First-principles data

- trigonal MoPd2Au2 (P-3m1): HSE06 (remark: without LO-TO splitting) ω_max(Γ) 223 1/cm
- tetragonal CuO (copper(II) oxide) (P42/mmc), +1.2% strain applied along the [001] axis: r²SCAN phonon-induced electrical resistivity parallel to the basal plane at room temperature 48.16 μΩ cm, e-ph resistivity at room temperature (I ∥ c) 23.05 μΩ cm, electron-phonon coupling constant λ 0.451, average distance an electron travels between collisions at room temperature 3.551 nm
- trigonal InAl2PAs2 (P3m1), +2% strain applied along the [0001] axis: r²SCAN (remark: without LO-TO splitting) ω_max(Γ) 409 1/cm
- orthorhombic AuSnSb2 (Cmmm), under 0.5 GPa pressure: PET-OMat-S (machine-learned potential) cell volume per atom 26.4 Å^3/atom
- tetragonal BeZnS2 (P-4m2), -1.5% isotropic strain within the (001) plane: PBEsol lowest zone-centre optic mode frequency (negative when imaginary) 142.8 1/cm
- hexagonal SrO (strontia) (P63/mmc): PBEsol highest Gamma-point phonon wavenumber of the calculated cell 469.4 1/cm
- Sc3CoNiPt (I4/mmm): PET-OMat-S (machine-learned potential) bulk modulus 116 GPa
- tetragonal ordered Ti0.5Zr0.5In0.5Ga0.5 (P4mm): PBEsol lowest zone-centre optic mode frequency (negative when imaginary) 100.0 1/cm, phonon-induced electrical resistivity parallel to the basal plane at room temperature 15.66 μΩ cm, e-ph resistivity at room temperature (I ∥ c) 57.53 μΩ cm, electron-phonon coupling constant λ 0.292, average distance an electron travels between collisions at room temperature 6.758 nm
- HfSnSe2Te2 (C2/m), -1% biaxial strain in the (100) plane: rVV10 (remark: without LO-TO splitting) ω_max(Γ) 184 1/cm
- monoclinic Mg5HgO6 (P2/m): PBEsol heat of formation -2.31 eV/atom
- tetragonal YRuSi (P4/nmm): r²SCAN cell volume per atom 19.2 Å^3/atom
- monoclinic YScAl2N4 (C2/m), +1.2% isotropic strain within the (010) plane: r²SCAN (remark: without LO-TO splitting) ω_max(Γ) 679 1/cm
- Heusler MnIr2Ga: HSE06 density of states within about 0.2 eV of the Fermi energy 0.282 states/eV per atom, spin polarization around the Fermi energy 50.74 %, maximum spin magnetic moment on a single atom 4.107 μB
- tetragonal ordered PbS0.4Se0.6 (I4/mmm), +3% isotropic strain within the (001) plane: r²SCAN strain energy per atom 20.16 meV/atom, average in-plane stress (tensile positive) 3.492 GPa
- tetragonal MoP (molybdenum phosphide) (I41md): r²SCAN electrical resistivity at 300 K 28.4 μΩ cm
- tetragonal TiVCN (P4mm): revTPSS calculated band gap 0.00 eV
- Al4PAs2Sb (P-42m): PBEsol C13 52.64 GPa, C33 104.0 GPa, C44 48.26 GPa, ν (Hill average) 0.273, Vickers hardness predicted by an empirical model 5.637 GPa, polycrystalline longitudinal elastic wave velocity v_l 5.770 km/s
- tetragonal CaZnBi (I4/mmm): PET-OMAD-S (machine-learned potential) (remark: without LO-TO splitting) ω_max(Γ) 183 1/cm
- Cd4Br5Cl3 (Pm): r2SCAN+D3(BJ) heat of formation -1.30 eV/atom
- tetragonal Sr2ScTaO6 (I4/m): r²SCAN static k value 34.6
- rhombohedral B3AlAsSb3 (R3m): PET-OMAD-S (machine-learned potential) (remark: without LO-TO splitting) ω_max(Γ) 637 1/cm
- tetragonal ZrIn2Ga (I4/mmm): PBEsol+SOC density of states within about 0.2 eV of the Fermi energy 0.304 states/eV per atom, ⟨v_F⟩ 7.177 10⁵ m/s
- trigonal BaSnV2O8 (P-3m1): r²SCAN cell volume per atom 16.4 Å^3/atom
- orthorhombic In2Al3As3Bi2 (Imm2): PBEsol cell volume per atom 28.3 Å^3/atom
- AuGaSn (F-43m): PBEsol (remark: without LO-TO splitting) ω_max(Γ) 134 1/cm
- trigonal LiRhS2 (P-3m1), applied [0001]–[1-100] shear of +3%: r2SCAN+D3(BJ) strain energy per atom 1.628 meV/atom, τ_shear 1.128 GPa
- NiAs-type BaO (P63/mmc), +2.4% uniaxial strain along [1-100], other dimensions held: r²SCAN (remark: without LO-TO splitting) ω_max(Γ) 422 1/cm; vs observed: unstrained BaO (Fm-3m): highest zone-centre phonon = 146 cm⁻¹ (infrared TO mode)
- orthorhombic RuSbAs (Pmn21), cell parameters taken from NiSbAs: HSE06 calculated band gap 0.00 eV
- rhombohedral Au2Cu3 (R-3m): EAM (force field) (remark: without LO-TO splitting) ω_max(Γ) 308 1/cm
- NbReSSe3 (P3m1): r2SCAN+D3(BJ) (remark: doubtful: the cells may be in different spin or electronic states, so their differences needn't come from the stated change) magnetic moment 0.17 μB per atom
- half-Heusler CuMgBi (F-43m), under 3 GPa pressure: r²SCAN cell volume per atom 20.5 Å^3/atom
- orthorhombic ordered Sn0.4Ge0.6Se0.2Te0.8 (Imm2): r²SCAN heat of formation -0.12 eV/atom